| formula | space group | measured | theory | result |
|---|---|---|---|---|
| SnZrI$_{6}$ (tin zirconium iodide) | R$\bar{3}$ | - | DFT (PBEsol) | density ρ 5.223 g/cc; avg. NN distance r$_{NN}$ 2.879 Å; cell parameter a 7.323 Å; c-axis lattice parameter 19.95 Å; nearest-neighbor distance averaged over I atoms 2.842 Å |
| Mo-Pt-Au compound MoPt$_{2}$Au$_{2}$ | P$\bar{3}$m1 | - | r2SCAN meta-GGA | density ρ 17.99 g/cc; avg. NN distance r$_{NN}$ 2.758 Å; cell parameter a 2.811 Å; c-axis lattice parameter 11.87 Å; ⟨d$_{NN}$⟩ (Pt site, 12-fold coordination) 2.824 Å |
| NaZnAs (sodium zinc arsenide) | P6$_{3}$mc | - | DFT (PBEsol) | density ρ 4.805 g/cc; avg. NN distance r$_{NN}$ 2.649 Å; cell parameter a 4.266 Å; c-axis lattice parameter 7.161 Å; ⟨d$_{NN}$⟩ (As site, 10-fold coordination) 2.890 Å |
| PbCaS2 | R-3m | - | r2SCAN meta-GGA | density ρ 5.155 g/cc; avg. NN distance r$_{NN}$ 2.897 Å; cell parameter a 4.120 Å; c-axis lattice parameter 20.47 Å; ⟨d$_{NN}$⟩ (Pb site, 6-fold coordination) 2.991 Å |
| ordered Ta$_{0.5}$Nb$_{2.5}$Si | P$\bar{4}$m2 | - | r2SCAN meta-GGA | density ρ 8.788 g/cc; avg. NN distance r$_{NN}$ 2.602 Å; cell parameter a 5.077 Å; c-axis lattice parameter 5.144 Å; avg. distance from Nb to its 14 NNs 2.965 Å; avg. distance from Ta to its 14 NNs 2.955 Å |
| Sn$_{2}$GePb$_{2}$ | R$\bar{3}$m | - | r2SCAN meta-GGA | density ρ 6.831 g/cc; avg. NN distance r$_{NN}$ 2.801 Å; cell parameter a 4.590 Å; c-axis lattice parameter 57.90 Å; ⟨d$_{NN}$⟩ (Pb site, 4-fold coordination) 2.911 Å |
| CuSb$_{2}$ (copper antimonide) | Pnnm | - | r2SCAN meta-GGA | density ρ 7.350 g/cc; avg. NN distance r$_{NN}$ 2.637 Å; cell parameter a 5.215 Å; b-axis lattice constant 6.535 Å; c-axis lattice parameter 4.071 Å; ⟨d$_{NN}$⟩ (Cu site, 6-fold coordination) 2.652 Å |
| CuSc3N2S2 | P-4m2 | - | r2SCAN meta-GGA | density ρ 3.585 g/cc; avg. NN distance r$_{NN}$ 2.196 Å; cell parameter a 3.901 Å; c-axis lattice parameter 8.845 Å; ⟨d$_{NN}$⟩ (Sc site, 4-fold coordination) 2.234 Å |
| Mg$_{2}$Cd$_{3}$ZnS$_{6}$ (magnesium cadmium zinc sulfide) | P$\bar{4}$m2 | - | r2SCAN meta-GGA | density ρ 3.803 g/cc; avg. NN distance r$_{NN}$ 2.451 Å; cell parameter a 4.039 Å; c-axis lattice parameter 17.22 Å; ⟨d$_{NN}$⟩ (S site, 4-fold coordination) 2.479 Å |
| Ru$_{3}$InSi$_{2}$ (ruthenium indium silicide) | P4/mmm | - | r2SCAN meta-GGA | density ρ 9.562 g/cc; avg. NN distance r$_{NN}$ 2.542 Å; cell parameter a 2.942 Å; c-axis lattice parameter 9.515 Å; ⟨d$_{NN}$⟩ (In site, 14-fold coordination) 2.932 Å |
| Mg$_{2}$Sn$_{2}$Se$_{3}$Te | Cm | - | r2SCAN meta-GGA | density ρ 5.227 g/cc; avg. NN distance r$_{NN}$ 2.798 Å; cell parameter a 13.72 Å; b-axis lattice constant 4.137 Å; c-axis lattice parameter 7.390 Å; β angle of the conventional unit cell 99.84 degrees |
| Hf-Rh-Pd compound HfRh$_{2}$Pd | P4/mmm | - | r2SCAN meta-GGA | density ρ 13.37 g/cc; avg. NN distance r$_{NN}$ 2.769 Å; cell parameter a 3.977 Å; c-axis lattice parameter 3.854 Å; ⟨d$_{NN}$⟩ (Hf site, 12-fold coordination) 2.784 Å |
| ZrTaAlC | P-6m2 | - | r2SCAN meta-GGA | density ρ 8.266 g/cc; avg. NN distance r$_{NN}$ 2.400 Å; cell parameter a 3.179 Å; c-axis lattice parameter 14.28 Å; d$_{min}$(Al–any atom) 2.865 Å |
| SrRh2As2 | I4/mmm | a = 4.112, c = 11.431 Å (single crystal, single-crystal X-ray diffraction) | r2SCAN meta-GGA | density ρ 7.381 g/cc; avg. NN distance r$_{NN}$ 2.621 Å; cell parameter a 4.041 Å; c-axis lattice parameter 12.21 Å; ⟨d$_{NN}$⟩ (Rh site, 4-fold coordination) 2.450 Å |
| ordered ScTe$_{1.75}$Se$_{0.25}$ | P1 | - | r2SCAN meta-GGA | density ρ 5.259 g/cc; avg. NN distance r$_{NN}$ 2.798 Å; cell parameter a 7.133 Å; b-axis lattice constant 7.140 Å; c-axis lattice parameter 7.940 Å; nearest-neighbor distance averaged over Se atoms 2.585 Å |
| Hf-Pd-Ni compound HfPd$_{2}$Ni | I4/mmm | - | r2SCAN meta-GGA | density ρ 12.51 g/cc; avg. NN distance r$_{NN}$ 2.759 Å; cell parameter a 3.902 Å; c-axis lattice parameter 7.845 Å; ⟨d$_{NN}$⟩ (Ni site, 12-fold coordination) 2.764 Å |